Computed values

trigonal InAlPSb (P3m1) by PBE+D3(BJ) -> V/N 27.4 Å³ per atom
monoclinic Nb2W3C2N3 (Pm) by PET-OMat-S (machine-learned potential) -> heat of formation -0.57 eV per atom
monoclinic stannic bromide (P2_1/c), at 2 GPa by r²SCAN+D3(BJ) -> maximum distance from Br to its first-shell neighbors 2.450 angstrom, volume change -14.35 %
trigonal MgZn3O4 (P3m1), +0.5% biaxial strain in the (0001) plane by r²SCAN -> strain energy 0.408 meV/atom, mean biaxial stress (tension positive) 1.171 GPa
trigonal Cd4S3Se (P3m1), -1.5% biaxial strain in the (0001) plane, other dimensions held by PET-OMat-S (machine-learned potential) -> strain energy 4.525 meV/atom, mean biaxial stress (tension positive) -1.842 GPa
tetragonal K2PbSnCl6 (P4/mmm) by PET-OMat-S (machine-learned potential) -> V/N 36.0 Å³ per atom
ZrSnSe4, two-dimensional crystal, +0.5% uniaxial strain along a shortest lattice vector by GGA-PBEsol -> E_vac − E_F 5.85 eV
monoclinic HfPtS4 (P2/m), +2% uniaxial strain along [100] by GW (G0W0 from PBE) (remark: doubtful: the step to a band edge, which was taken from another method's bands, may not hold here) -> calculated bandgap energy 1.45 eV
GaAl3O6 (R3) by PBE0 -> calculated bandgap energy 7.15 eV [experiment: GaAl3O6 (alloy, R-3c): band gap = 7.88 eV (film, XPS energy-loss onset)]
Ga4PAsSb2 (Cm) by MACE-MPA-0 (machine-learned potential) -> bulk modulus B 56 GPa
cubic Co2MoAl (Fm-3m) by PW91 -> net magnetization 0.70 μB/atom
orthorhombic LiLaCdAs2 (Pmmm), at 5 GPa by GGA-PBEsol -> a 3.956 angstrom, unit-cell parameter b 4.069 angstrom, c-axis length 6.134 angstrom, calculated density 6.864 g/cm^3, ⟨d_NN⟩ 2.733 angstrom